K<sub>2</sub>ReH<sub>9</sub> (potassium rhenium hydride) in P-62m, #189 was studied in BEEF-vdW, where its formation enthalpy equals -0.20 eV atom⁻¹.
cubic SrTiO3 in Pm-3m was studied in HSE06, where its formation enthalpy equals -3.27 eV atom⁻¹. When it is measured, the formation enthalpy is -1672.4 kJ/mol, or -3.4666 eV/atom (298 K).
Within BLYP, zinc-blende HgSe in F-43m, #216 is found to have a formation enthalpy of -0.05 eV atom⁻¹. Experiment gives it a formation enthalpy of -57 kJ/mol, or -0.295 eV/atom (α, 298.15 K, evaluated from vapour pressure, emf and solubility data).
Nb<sub>4</sub>AlC<sub>3</sub> MAX phase was studied in SCAN, where its formation enthalpy equals -0.63 eV atom⁻¹.
Within PET-OMat (a learned potential that was trained on PBE), at its own relaxed structure and not DFT's, GaCl<sub>3</sub> (gallium chloride) in C2/m, #12 is found to have a formation enthalpy of -1.10 eV atom⁻¹. Experiment gives it a formation enthalpy of -525 kJ/mol (298 K, thermochemical tables).
ScSI in Pmmn, #59 was studied in revPBE (remark: it relaxed far from the starting structure), where its formation enthalpy equals -1.63 eV atom⁻¹.
Within HSE06, Sb<sub>2</sub>O<sub>5</sub> in C2/c, #15 is found to have a formation enthalpy of -1.24 eV atom⁻¹. In the lab, Sb2O5 (C2/c) shows a formation enthalpy of -230 kcal/mol (291 K).
EuCdGeSe<sub>4</sub> in Ama2, #40 was studied in PBEsol, where its formation enthalpy equals -0.86 eV atom⁻¹.
MoSi2-type Hf<sub>2</sub>Cu was studied in r2SCAN, corrected for spin-orbit coupling, where its formation enthalpy equals -0.16 eV atom⁻¹.
V<sub>2</sub>AlC MAX phase was studied in PBE+D3, where its formation enthalpy equals -0.53 eV atom⁻¹. Experiment gives it a formation enthalpy of -0.488 eV per atom (give or take 0.037, at 298 K, from a reaction's equilibrium temperature).
melilite-type Sr<sub>2</sub>CdGe<sub>2</sub>OS<sub>6</sub> was studied in optB86b-vdW, where its formation enthalpy equals -1.30 eV atom⁻¹.
AlI3 in P21/c was studied in r2SCAN+rVV10, corrected for spin-orbit coupling, where its formation enthalpy equals -0.72 eV atom⁻¹. When it is measured, the formation enthalpy is -75 kcal/mol (298 K).
Within MS2, RuGa<sub>2</sub> intermetallic in Fddd, #70 is found to have a formation enthalpy of -0.47 eV atom⁻¹. When it is measured, the formation enthalpy is -123 kJ/mol, or -0.4249 eV/atom (powder, high-temperature direct synthesis calorimetry).
NiAs-type PtSn was studied in PBEsol, where its formation enthalpy equals -0.59 eV atom⁻¹. In the lab, it shows a formation enthalpy of -117 kJ/mol (NiAs type, 298 K).
Within r2SCAN, Y<sub>3</sub>Sc<sub>2</sub>Al<sub>3</sub>O<sub>12</sub> (yttrium scandium aluminum oxide) in Ia-3d, #230 is found to have a formation enthalpy of -3.71 eV atom⁻¹.
Within LDA, Eu<sub>3</sub>Fe<sub>5</sub>O<sub>12</sub> (europium iron oxide) in Ia-3d, #230 is found to have a formation enthalpy of -2.20 eV atom⁻¹.
Within RPBE, Ba2Cu3O4Cl2 in I4/mmm is found to have a formation enthalpy of -1.44 eV atom⁻¹.
Within RPBE, hexagonal Sc3In in P63/mmc is found to have a formation enthalpy of -0.28 eV atom⁻¹.
Within HSE06, antifluorite K<sub>2</sub>O is found to have a formation enthalpy of -0.98 eV atom⁻¹. As measured, it has a formation enthalpy of -361.5 kJ/mol (298 K).
monoclinic CuF<sub>2</sub> was studied in revPBE, where its formation enthalpy equals -1.43 eV atom⁻¹. As measured, CuF2 (P21/c) has a formation enthalpy of -531 kJ/mol (298 K).
cubic Laves phase LuAl<sub>2</sub> in Fd-3m, #227 was studied in HSE06, where its formation enthalpy equals -0.53 eV atom⁻¹.
Within LAK, TiMn2 in P63/mmc is found to have a formation enthalpy of -0.04 eV atom⁻¹. As measured, it has a formation enthalpy of -87 kJ/mol (give or take 0.023, at 298 K, by drop calorimetry).
RbCuZrS3 in Cmcm was studied in vdW-DF2, where its formation enthalpy equals -1.40 eV atom⁻¹.
antifluorite Na<sub>2</sub>O was studied in rev-vdW-DF2, where its formation enthalpy equals -1.33 eV atom⁻¹. Experiment gives it a formation enthalpy of -1.44 eV/atom (anti-fluorite, 298 K).
Within BEEF-vdW, orthorhombic CrB is found to have a formation enthalpy of -0.51 eV atom⁻¹. As measured, CrB (Cmcm) has a formation enthalpy of -75.3 kJ/mol (298.15 K).
Within rVV10, Tl2CeP2S7 in P21/c is found to have a formation enthalpy of -0.78 eV atom⁻¹.
Within r2SCAN, monoclinic WO3 in P21/c is found to have a formation enthalpy of -2.32 eV atom⁻¹. Experiment gives it a formation enthalpy of -200.84 kcal/mol (298 K).
Rb<sub>4</sub>Ge(P<sub>2</sub>S<sub>6</sub>)<sub>2</sub> in C2/c, #15 was studied in r2SCAN, where its formation enthalpy equals -0.80 eV atom⁻¹.
Within optB88-vdW, α-Cr<sub>2</sub>O<sub>3</sub> is found to have a formation enthalpy of -2.25 eV atom⁻¹. In experiments on Cr2O3 (R-3c), the formation enthalpy is -1134.7 kJ/mol (eskolaite, 298 K).
Gd<sub>3</sub>Ga<sub>5</sub>O<sub>12</sub> (gadolinium gallium oxide) in Ia-3d, #230 was studied in HSE06+D3, where its formation enthalpy equals -2.71 eV atom⁻¹.
Within rVV10, CeTe<sub>3</sub> (cerium telluride) in Cmcm, #63 is found to have a formation enthalpy of -0.97 eV atom⁻¹.
Within PBE+U, perovskite RbCoF<sub>3</sub> is found to have a formation enthalpy of -2.64 eV atom⁻¹.